Q: What does DFT-PBE give for TiPdSi2 (Pmc21) (+1% biaxial strain in the (010) plane)?
A: The longest center-to-vertex distance in the Si coordination polyhedron is 2.878 Å and the lattice strain Δd/d_0 of the (010) planes is -1.321 %.

Q: What does optB88-vdW give for Cu₂SrO₃ (Cmmm, no. 65) (at 4.5 GPa)?
A: The density of states N(E) averaged over approximately E_F ± 0.2 eV is 0.312 states/eV per atom.

Q: What does DFT-PBE give for cubic barium titanium oxide (-4.5% biaxial strain in the (001) plane, other dimensions held) (remark: doubtful)?
A: The hole effective mass m_h* harmonically averaged over directions is 1.108 m_e.

Q: What does DFT (r2SCAN) give for ordered GeS₀.₄Se₀.₆ (Immm, no. 71)?
A: The V/N is 21.0 A^3/atom.

Q: What does PBE0@PBE give for Zn₂Cd₂S₃Se (P3m1, no. 156) (+3% biaxial strain in the (0001) plane)?
A: The calculated E_g is 2.92 eV.

Task: estimate the DFT-PBEsol result for GeSi4 (R3m) (+2% biaxial strain in the (10-10) plane) (remark: doubtful: the gap is so narrow that the bands may be inverted).
Answer: conduction-band effective mass 0.26 m_e

In the lab, unstrained SiC (P3m1) shows a = 3.08, c = 35.277 Å (diffraction). In the lab, unstrained SiC (α, P63mc) shows a density of 3.2 g/cm³ (ceramic, sintered).
Task: estimate the DFT-PBE result for 14H-carborundum (P3m1, no. 156) (+1% biaxial strain in the (0001) plane).
Answer: cell length a 3.131 Å, c-axis length 35.41 Å, crystallographic density D_x 3.100 g/cm^3, average nearest-neighbor distance ⟨d_NN⟩ 1.904 Å, minimum distance from C to its nearest neighbors 1.902 Å and longest center-to-vertex distance in the C coordination polyhedron 1.914 Å

Task: estimate the CHGNet 0.3.0 (machine-learned potential) result for Ti₄CN₃ (Cmmm, no. 65) (+1% biaxial strain in the (001) plane).
Answer: strain-induced change in total energy 2.063 meV atom⁻¹ and ⟨σ_∥⟩ (tension positive) 3.419 GPa

Task: estimate the PET-OMat-S (machine-learned potential) result for LaYPt4Ga4 (P4mm) (at 4 GPa).
Answer: V/N 18.7 A^3/atom

Q: What does DFT (r2SCAN) give for calcium metaniobate (CaNb₂O₆) (P4₂/mnm, no. 136) (-3.6% biaxial strain in the (001) plane)?
A: The conduction-band effective mass is 1.36 m_e.

Task: estimate the HSE06@PBE result for Al₃InCd₂O₈ (Cm, no. 8).
Answer: calculated E_g 2.72 eV

Experiment gives unstrained Si (diamond, Fd-3m) a highest zone-centre phonon of 520.2 cm⁻¹ (single crystal, 298 K, Raman scattering).
Q: What does SevenNet-0 (machine-learned potential) give for R8 elemental silicon (R-3, no. 148) (+1% biaxial strain in the (0001) plane, other dimensions held) (remark: without LO-TO splitting)?
A: The highest Γ-point phonon frequency is 320 cm^-1.

Q: What does PET-OMAD-S (machine-learned potential) give for GaInY₂O₆ (P-6m2, no. 187) (+1% biaxial strain in the (0001) plane)?
A: The V/N is 13.3 A^3/atom.

Q: What does DFT-PBE give for manganese monoxide (MnO) (R-3m, no. 166) (-1% biaxial strain in the (0001) plane)?
A: The total magnetic moment per atom is 0.00 μ_B/atom.

Task: estimate the DFT-PBEsol result for yttrium oxytungstate (Y₂WO₆) (Ccce, no. 68).
Answer: conduction-band effective mass 2.20 m_e

Task: estimate the DFT (r2SCAN) result for SnInLi₂ (Fm-3m, no. 225) (at 6 GPa).
Answer: density of states N(E) averaged over approximately E_F ± 0.2 eV 0.221 states/eV per atom

Task: estimate the DFT-PBE result for Ti₂PbSrO₆ (P4/mmm, no. 123) (+2.25% biaxial strain in the (001) plane, other dimensions held) (remark: doubtful).
Answer: hole effective mass m_h* harmonically averaged over directions 1.725 m_e

Task: estimate the MACE-MPA-0 (machine-learned potential) result for In₄P₂AsSb (R3m, no. 160).
Answer: frequency of the lowest Γ-point optical mode (negative values denote imaginary frequencies) 31.45 cm^-1

Q: What does DFT (r2SCAN) give for Ni₂PtCoSi₄ (Pm, no. 6) (+2.4% biaxial strain in the (001) plane, other dimensions held)?
A: The average nearest-neighbor distance ⟨d_NN⟩ is 2.322 Å, the minimum distance from Co to its nearest neighbors is 2.311 Å and the longest center-to-vertex distance in the Co coordination polyhedron is 2.840 Å.

Q: What does DFT-PBE give for C₃Si₂ (R3m, no. 160)?
A: The calculated lowest direct band-gap energy E_dir is 1.688 eV.

Q: What does DFT (LDA) give for CsKMgSe2 (P-4m2)?
A: The ΔE_f is -0.89 eV per atom.

Experiment gives InP (F-43m) a shear modulus of 33 GPa and a Young's modulus of 89 GPa.
Q: What does GFN1-xTB (tight binding) give for wurtzite InP (P63mc)?
A: The Voigt–Reuss–Hill shear modulus is 24.78 GPa, the polycrystalline Young's modulus (Hill) is 66.27 GPa, the elastic constant C11 is 101.7 GPa, the elastic constant C12 is 53.71 GPa, the elastic constant C13 is 43.21 GPa and the elastic constant C33 is 126.8 GPa.

Task: estimate the MACE-MPA-0 (machine-learned potential) result for SnInSr (P6₃/mmc, no. 194) (remark: without LO-TO splitting).
Answer: highest Γ-point phonon frequency 153 cm^-1

Q: What does PBEsol+U give for ordered Cd₀.₅Zn₀.₅O (P3m1, no. 156) (-0.75% biaxial strain in the (10-10) plane)?
A: The strain-induced change in total energy is 0.699 meV atom⁻¹ and the ⟨σ_∥⟩ (tension positive) is -1.059 GPa.